Calculated properties

Crystal & Space group & observed & Theory & Atomic volume [Å3/atom] \\
\hline
ThNi2Si2 & I4/mmm & volume 15.87 Å³/atom (diffraction) & PBEsol & 15.5 \\